DFT results

Formula	Space group	Functional	Remark	Result	lab value
RbOs2O6 β-pyrochlore	-	revTPSS	-	Os spin moment 0.00 μB	-
ilmenite NiTiO3	-	LAK	in its own antiferromagnetic order	net magnetization 0.00 μ_B/atom	saturation moment per atom 0.446 μB (in a saturating field, 1.5 K, pulsed-field magnetisation)
Gd2O3	Ia-3	LAK	-	a 10.903 angstrom	a = 10.813 Å
MgAl2O4 spinel	-	LDA	-	incompressibility 203 GPa	bulk modulus 193 GPa (normal spinel, literature compression study)